Simulation summary

Crystal, Space group, Functional, Remark, Energy of formation [eV per atom], experiment
LiTaO₃, No. 63, PBEsol, -, -2.60, "LiTaO3 (rhombohedral, R3c): formation enthalpy = -1416 kJ/mol (powder, 298 K, oxide melt solution calorimetry with thermochemical cycle)"
NaLiMn₄S₈, No. 216, r2SCAN, doubtful: it includes the strain energy of another functional's geometry, -0.87, -
HgMgSeTe, No. 160, PBE+D3, -, -0.49, -
La₂Pd₄Ga₃Al₃, No. 191, PBEsol, -, -0.82, -
Ga₄AlN₅, No. 82, PBE, doubtful: it includes the strain energy of another functional's geometry, -0.63, -
CoNi₂Cu₂, No. 139, PBEsol, -, 0.10, -
AgCu₂Sn, No. 216, PBEsol, -, 0.10, -
WMoS2Se2, P-6m2, PBE, doubtful: it includes the strain energy of another functional's geometry, -0.75, -
WMo₃S₈, No. 187, PBE, doubtful: it includes the strain energy of another functional's geometry, -0.90, -
CsSb, No. 194, rev-vdW-DF2, doubtful: it includes the strain energy of another functional's geometry, 0.56, -
NbReS₂Se₂, No. 156, PBE+D3(BJ), -, -0.66, -
Pd₃Cu, No. 65, PET-OMat-S (machine-learned potential), -, -0.07, -
Mg₄NPCl₂, No. 119, PET-OMAD-S (machine-learned potential), -, -1.03, -
rocksalt TaC, -, PBEsol, -, -0.69, "formation enthalpy = -146.5 kJ/mol, or -0.7592 eV/atom (298 K)"
HfZrGe₂O₈, No. 82, MACE-MPA-0+D3(BJ) (machine-learned potential), -, -2.82, -
PbCdI₄, No. 166, PBE+rVV10L, -, -0.84, -
WCoPtNi, No. 47, PBE, doubtful: it includes the strain energy of another functional's geometry, -0.01, -
GaSb3Se2Te4, Pm, PBE, doubtful: it includes the strain energy of another functional's geometry, -0.15, -
CaMg7Si4, P-43m, r2SCAN, doubtful: it includes the strain energy of another functional's geometry, -0.22, -
InAlO₃, No. 160, PBE, -, -2.26, -
La₃ScO₆, No. 156, r2SCAN, doubtful: it includes the strain energy of another functional's geometry, -3.67, -
Au₄In₇Sn, No. 215, LDA, -, -0.21, -
alpha-Cs₃Sb₂Cl₉, No. 164, PBE, -, -1.47, -
InAlSe3, R-3, PBE, doubtful: it includes the strain energy of another functional's geometry, -0.61, -
MgPtAgGa, No. 216, MACE-MPA-0 (machine-learned potential), -, -0.35, -
AuCu₄In₃, No. 187, LDA, doubtful: it includes the strain energy of another functional's geometry, 0.25, -
KThCuS3, Cmcm, optB86b-vdW, doubtful: it includes the strain energy of another functional's geometry, -1.61, -
Ca₂FeNbO₆, No. 123, PBE, doubtful, -2.64, -
Co₅PdNi, No. 8, PBE, -, 0.05, -
TaRuN, No. 129, AM05, doubtful: it includes the strain energy of another functional's geometry, -0.75, -
Na₄PNCl₂, No. 156, PET-MAD-S 1.6 (machine-learned potential), -, -1.11, -
Pt3Fe, P4/mmm, PBE, -, -0.21, Pt3Fe (Pm-3m): formation enthalpy = -82.6 kJ/mol (give or take 0.024)